| Compound | Space group | Case | Theory | Result | observed |
|---|---|---|---|---|---|
| cubic ScF<sub>3</sub> | - | - | GGA-PBEsol | cell parameter a 4.017 Å; calculated density 2.612 g/cc; average distance from each atom to its closest neighbor 2.009 Å | a = 4.011 Å (cubic ReO3-type, synchrotron X-ray powder diffraction), density 2.5 g/cm³ |
| ZnPbS<sub>2</sub> | R-3m, rhombohedral | at p = 6 GPa | GGA-PBE | cell parameter a 3.786 Å; cell length c 19.16 Å; calculated density 7.052 g/cc; average distance from each atom to its closest neighbor 2.631 Å; shortest Zn nearest-neighbour distance 2.546 Å; first-shell Zn bond distance (max.) 2.546 Å | - |
| MgGeO<sub>3</sub> | I4/mcm, tetragonal | - | GGA-PBE | cell parameter a 5.184 Å; cell length c 7.384 Å; calculated density 4.851 g/cc; average distance from each atom to its closest neighbor 1.954 Å; shortest Mg nearest-neighbour distance 2.234 Å; first-shell Mg bond distance (max.) 2.234 Å | MgGeO3 (ilmenite, R-3): density 4.97 g/cm³ |
| Ti<sub>5</sub>Ge<sub>3</sub> | P6<sub>3</sub>/mcm, hexagonal | +3% uniaxial strain parallel to [0001] | GGA-PBEsol | cell parameter a 7.466 Å; cell length c 5.303 Å; calculated density 5.932 g/cc; average distance from each atom to its closest neighbor 2.581 Å; shortest Ge nearest-neighbour distance 2.557 Å; first-shell Ge bond distance (max.) 3.120 Å | unstrained Ti5Ge3 (Mn5Si3 type, P63/mcm): a = 7.537, c = 5.223 Å (X-ray diffraction) |